crystal; symmetry; case; method; result; experimental value
S6 Sn2 V1; #148; keeping the ZrSn2S6 lattice; HSE06+D3(BJ); calculated electronic band gap 0.0 eV; -
Cu1 In1 Mg1 Rh1; #47; -; r²SCAN+SOC; volume 16 Å^3/atom; -
GaAlAs2; C2/m; on the lattice of GaAlP2; optB88-vdW; calculated lowest direct band-gap energy E_dir 0.434 eV; -
zirconium germanate; #20; -; MACE-MPA-0 (machine-learned potential); heat of formation -2.5 eV per atom; -
As1 F4 K1; #5; +1.5% (001) biaxial strain; PBEsol; low-frequency dielectric constant 7; -
LiRuF6; P312; +1% biaxial strain in the (11-20) plane; BLYP; largest on-site spin moment 2.057 Bohr magnetons; -
As4 Ga1 In3; #115; -; GW (G0W0@HSE06); calculated electronic band gap 0.6 eV; In0.75Ga0.25As (alloy, F-43m): band gap = 0.57 eV (12 K, band-to-band photoluminescence peak)
Li2Ga; Cmcm; -; PBEsol; wavenumber of the lowest-lying optical phonon at the Brillouin zone centre (negative if imaginary) 70.21 1/cm; -